| Formula | Space group | experimental value | Functional | Remark | Result |
|---|---|---|---|---|---|
| MnV4O5 | C2/m | - | r2SCAN | - | maximum atomic magnetic moment μ_max 4.05 μB; Js 0.00 T; energy gain of the FM state over the most stable alternative spin configuration -366 meV per magnetic atom |
| BeVB4 | #51 | - | r2SCAN | - | maximum atomic magnetic moment μ_max 0.81 μB; Js 0.00 T; absolute spin polarisation at the Fermi level 0.0 %; energy gain of the FM state over the most stable alternative spin configuration -64.9 meV per magnetic atom |
| Cr2AgTe3I | #46 | - | r2SCAN | - | maximum atomic magnetic moment μ_max 3.25 μB; Js 0.35 T; energy gain of the FM state over the most stable alternative spin configuration 36.3 meV per magnetic atom |
| ReTiBa2O6 | #11 | - | r2SCAN+U | - | maximum atomic magnetic moment μ_max 1.25 μB; Js 0.08 T; absolute spin polarisation at the Fermi level 11 % |
| BeVLi2H6 | #2 | - | r2SCAN | - | maximum atomic magnetic moment μ_max 1.63 μB; Js 0.00 T; energy gain of the FM state over the most stable alternative spin configuration -396.4 meV per magnetic atom |
| LiFePO4 | Cmcm | LiFePO4 (olivine, orthorhombic, Pnma): ordered moment = 4.09 μB (for Fe, quoted from earlier work); LiFePO4 (orthorhombic olivine, Pnma): saturation moment per atom = 0.6286 μB (single crystal, in a saturating field, 5 K, pulsed-field magnetization) | r2SCAN+U | - | maximum atomic magnetic moment μ_max 3.46 μB; Js 0.00 T; energy gain of the FM state over the most stable alternative spin configuration -5 meV per magnetic atom |
| VMnCsS4 | #82 | - | r2SCAN | - | maximum atomic magnetic moment μ_max 3.97 μB; Js 0.00 T; energy gain of the FM state over the most stable alternative spin configuration -5.1 meV per magnetic atom |
| ZrBr | #164 | - | r2SCAN+rVV10 | the magnetic order is undecided | maximum atomic magnetic moment μ_max 0.08 μB; Js 0.03 T; absolute spin polarisation at the Fermi level 48 %; energy gain of the FM state over the most stable alternative spin configuration 3 meV per magnetic atom |
| Mo2Fe2Ac3O13 | #139 | - | r2SCAN+U | - | maximum atomic magnetic moment μ_max 3.88 μB; Js 0.05 T; energy gain of the FM state over the most stable alternative spin configuration -251 meV per magnetic atom |
| FeHPO4 | P21 | - | r2SCAN+U | - | maximum atomic magnetic moment μ_max 3.37 μB; Js 0.00 T; energy gain of the FM state over the most stable alternative spin configuration -8.9 meV per magnetic atom |
| PbPd4Mn3 | #123 | - | r2SCAN | - | maximum atomic magnetic moment μ_max 4.27 μB; Js 0.00 T; absolute spin polarisation at the Fermi level 0.0 %; energy gain of the FM state over the most stable alternative spin configuration -71 meV per magnetic atom |
| V5B4S4 | #6 | - | PBE | - | maximum atomic magnetic moment μ_max 1.56 μB; Js 0.00 T; absolute spin polarisation at the Fermi level 0.0 %; energy gain of the FM state over the most stable alternative spin configuration -141.4 meV per magnetic atom |